First-principles data

[DFT-PBEsol] Sr2Pb2SiGe (space group Imma): volume = 29.4 Å³/atom
[rev-vdW-DF2] LiZnCl3 (space group Cmc21): volume = 21.6 Å³/atom
[DFT-r2SCAN] Zr4Rh4SbAs3 (space group P-43m), -1.5% uniaxial strain along [001]: volume = 19.2 Å³/atom
[PET-OMAD-S (machine-learned potential)] BeHgGe2As4 (space group P1): volume = 22.2 Å³/atom
[r²SCAN+D4] Li4CdN2 (space group C2/m): volume = 10.9 Å³/atom
[HISS] In3P2Sb (space group I4/mmm), at 2 GPa: volume = 22.3 Å³/atom
[DFT-PBEsol] Na6CdS4 (space group P63mc): volume = 22.6 Å³/atom
[MACE-MPA-0 (machine-learned potential)] BaYLiTe3 (space group P21/m): volume = 34.3 Å³/atom
[DFT-r2SCAN] HfPd (space group Pmma): volume = 18.0 Å³/atom
[optB88-vdW] Zr2NbCo2 (space group Immm): volume = 16.9 Å³/atom
[DFT-PBEsol] Ga2AlN3 (space group Cm), Cm order with 50% unlike pairs: volume = 11.1 Å³/atom
[DFT-PBEsol] CaTiN2 (space group P3m1): volume = 12.4 Å³/atom [experiment: CaTiN2 (Pmmn): volume = 13.41 Å³/atom (293 K, diffraction)]